{"compound": "α-quartz SiO2", "space_group": "P3221", "system": "(0001) surface, 9.1 Å film", "method": "DFT (PBEsol)", "ionization potential [eV]": 8.39, "observed": "SiO2 (amorphous): ionisation energy 9.4 eV"}
{"compound": "hexagonal SiC (10-10) surface", "space_group": "P63/mmc", "system": "film 5.0 angstroms in thickness", "method": "DFT (PBE)", "ionization potential [eV]": 5.80, "observed": "SiC (cubic, F-43m): ionisation energy 7 eV (photoemission threshold)"}
{"compound": "2H-WTe2", "space_group": "P63/mmc", "system": "sheet, 1 layer", "method": "rev-vdW-DF2", "ionization potential [eV]": 4.95}
{"compound": "CdHfO3", "space_group": "C2/m", "system": "(001) surface, 21.2 Å film", "method": "DFT (LDA)", "ionization potential [eV]": 6.51}
{"compound": "orthorhombic Hg2ZnTe3 (100) surface", "space_group": "Imm2", "system": "film 9.1 angstroms in thickness", "method": "hybrid DFT (HSE06)", "ionization potential [eV]": 5.53}
{"compound": "rhombohedral Sb2Te3", "space_group": "R-3m", "system": "freestanding sheet, number of layers: 2", "method": "revPBE+D3(BJ)", "ionization potential [eV]": 4.56}
{"compound": "rhombohedral CdInAlO4 (11-20) surface", "space_group": "R3m", "system": "film 5.0 angstroms in thickness", "method": "hybrid DFT (HSE06)", "ionization potential [eV]": 6.50}
{"compound": "Zr3Se2S4", "system": "sheet", "method": "DFT (r2SCAN)", "ionization potential [eV]": 6.50}
{"compound": "hexagonal CdSe (10-10) surface", "system": "film 18.6 angstroms in thickness", "method": "PBEsol+D3(BJ)", "ionization potential [eV]": 5.68, "observed": "CdSe (P63mc): ionisation energy 6.62 eV (photoemission)"}
{"compound": "monoclinic BiSbSeTe2", "space_group": "Pm", "system": "freestanding sheet, layer number N = 1", "method": "PBE+D3", "remark": "doubtful", "ionization potential [eV]": 5.04}
{"compound": "monoclinic NbVO5 (010) surface", "space_group": "Cm", "system": "film 3.7 angstroms in thickness", "method": "SCAN", "ionization potential [eV]": 7.22}
{"compound": "As4SO2Se3", "system": "freestanding sheet", "method": "DFT (LDA)", "remark": "doubtful", "ionization potential [eV]": 5.43}
{"compound": "monoclinic Bi4Sb2Te9", "space_group": "C2/m", "system": "freestanding sheet, number of layers: 2", "method": "PBE+D3(BJ)", "ionization potential [eV]": 4.87}
{"compound": "m-HfO2 (001) surface", "system": "film 5.2 angstroms in thickness", "method": "DFT (PBEsol)", "ionization potential [eV]": 7.18}
{"compound": "La3LuO6", "space_group": "Cm", "system": "(010) surface, 3.8 Å film", "method": "DFT (r2SCAN)", "ionization potential [eV]": 4.33}
{"compound": "Al2NP", "space_group": "P3m1", "system": "(11-20) surface, 5.2 Å film", "method": "DFT (PBEsol)", "ionization potential [eV]": 5.41}